First-principles data

With DFT (r2SCAN), we obtain for W3Ag (Pm-3m) a volume per atom of 16 Å3/atom.
Calculations on InGa2Ge (P4/mmm) with DFT (r2SCAN) yield a volume per atom of 20 Å3/atom.
Calculations on MoAl5 (Amm2) with hybrid DFT (HSE06) yield a volume per atom of 15 Å3/atom. As measured, MoAl5 (R-3c) has a volume of 15.47 Å³/atom (diffraction).
With TM, we obtain for germanium carbide (P-6m2) a volume per atom of 12 Å3/atom.
With mBEEF, we obtain for SnFCl (P4/nmm) a volume per atom of 21 Å3/atom. In the lab, SnFCl (Pnma) shows a volume of 22.59 Å³/atom (diffraction).
Calculations on SnSi3 (P-4m2) (at 2 GPa) with hybrid DFT (HSE06) yield a volume per atom of 23 Å3/atom.
With HISS, we obtain for MgCuInS3 (Cm) a volume per atom of 22 Å3/atom.
Calculations on Sc2GeTe (R-3m) with SCAN yield a volume per atom of 23 Å3/atom.
Calculations on ordered Hf0.5Zr0.5Pd2 (Cmmm) with r2SCAN+SOC yield a volume per atom of 17 Å3/atom.
With SevenNet-0 (machine-learned potential), we obtain for CaHgF4 (P4/mmm) a volume per atom of 15 Å3/atom.
Calculations on Ni2In3 (P-3m1) (+1.6% uniaxial strain along [11-20]) with hybrid DFT (HSE06) yield a volume per atom of 18 Å3/atom. Experiment gives unstrained Ni2In3 (P-3m1) a volume of 17.65 Å³/atom (diffraction).
With DFT (r2SCAN), we obtain for AuCuInGaTe4 (I-4) a volume per atom of 30 Å3/atom.
Calculations on Sr2OIBr (Ima2) with DFT (r2SCAN) yield a volume per atom of 30 Å3/atom.
With hybrid DFT (HSE06), we obtain for FePb (Cmmm) a volume per atom of 22 Å3/atom.
With DFT (LDA), we obtain for Ga3AlSbP3 (Pm) a volume per atom of 22 Å3/atom.
Calculations on RaPbSO6 (P312) with r2SCAN+rVV10 yield a volume per atom of 15 Å3/atom.
With DFT-PBEsol, we obtain for Mo3Rh2Pt (P-6m2) a volume per atom of 15 Å3/atom.
Calculations on BiInF6 (R-3) with hybrid DFT (HSE06) yield a volume per atom of 20 Å3/atom.
Calculations on MgCd2SSe2 (P3m1) with PBE0 yield a volume per atom of 21 Å3/atom.
With PET-OMat-S (machine-learned potential), we obtain for MgAgGaSe2S (P1) a volume per atom of 25 Å3/atom.
With DFT (r2SCAN), we obtain for LaScGa2 (P4/mmm) a volume per atom of 22 Å3/atom.
Calculations on MgPb2SnTeS3 (Pm) with DFT (r2SCAN) yield a volume per atom of 27 Å3/atom.
Calculations on Ba2BiInS5 (Cmc2_1) with PET-OMat-S+D3(BJ) (machine-learned potential) yield a volume per atom of 27 Å3/atom. In experiments on it, the volume is 27.36 Å³/atom (293 K, diffraction).
Calculations on RuIr (P-6m2) with DFT-PBEsol yield a volume per atom of 14 Å3/atom.